Y3NbO7 (Cmmm, No. 65), at 20 GPa; r²SCAN; lattice constant a: 7.019 Å; lattice constant b: 10.11 Å; lattice constant c: 3.760 Å; density: 5.868 g/cm³; mean distance to the nearest neighbour: 2.035 Å; shortest distance from Nb to its first shell of neighbours: 1.880 Å
Nb2WCrN4 (Amm2, No. 38), -1% biaxial strain in the (001) plane; GGA-PBE; magnetic moment: 0.19 μB/atom
HAlO2 (Cmc21, No. 36), +1.6% biaxial strain in the (010) plane; SevenNet-0+D3(BJ) (machine-learned potential); volume: 8.1 Å³/atom [measured: unstrained HAlO2 (Cmc21): volume = 8.16 Å³/atom (diffraction)]
Mg2CdZn2O5 (R3m, No. 160), +2% uniaxial strain along [11-20]; GGA-PBE; electron effective mass: 0.21 m_e
In3GaN4 (Pm, No. 6), +2.4% shear strain between [010] and [100]; CHGNet 0.3.0 (machine-learned potential) (remark: without LO-TO splitting); highest zone-center phonon: 511 cm-1
Mg2TiGeO6 (R3); rigid-ion Morse (force field) (remark: without LO-TO splitting); highest zone-center phonon: 831 cm-1
cubic LaCoO3 (Pm-3m, No. 221); PET-OMat-S (machine-learned potential); volume: 11.3 Å³/atom [measured: volume = 11.15 Å³/atom (diffraction)]
GeSb2Te4, free-standing 2D crystal; PBE0@PBE (remark: doubtful); electron affinity: 3.80 eV
4H-SiC (P63mc), -1% uniaxial strain along [11-20]; LAK; energy relative to the unstrained cell: 1.722 meV/atom; uniaxial stress, positive in tension: -5.220 GPa
wurtzite BeTe, +1.5% biaxial strain in the (0001) plane; vdW-DF-cx; theoretical band gap: 2.70 eV [measured: unstrained BeTe (F-43m): band gap = 2.8 eV (indirect)]
SnO2 (P3221); SevenNet-0 (machine-learned potential); volume: 17.7 Å³/atom [measured: SnO2 (P42/mnm): volume = 11.91 Å³/atom (diffraction)]
ScGa2AlN4 (P-42m, No. 111); GGA-PBEsol; hole mass (harmonic mean over directions): 1.633 m_e
TiW2B6 (R-3m, No. 166); GGA-PBEsol; bulk modulus: 303 GPa
KPbAs (P42/mmc, No. 131); SevenNet-0 (machine-learned potential); formation energy: 0.02 eV/atom
Cd6RuPtC2 (P4/mmm, No. 123); MACE-MPA-0 (machine-learned potential); lowest optical phonon at the zone centre (negative if imaginary): -36.56 cm⁻¹
Ba2ScTaO6 (P4/mmm, No. 123), P4/mmm order with 67% unlike pairs; GGA-PBEsol; transverse speed of sound in a polycrystal: 3.743 km/s; elastic Debye temperature: 514.8 K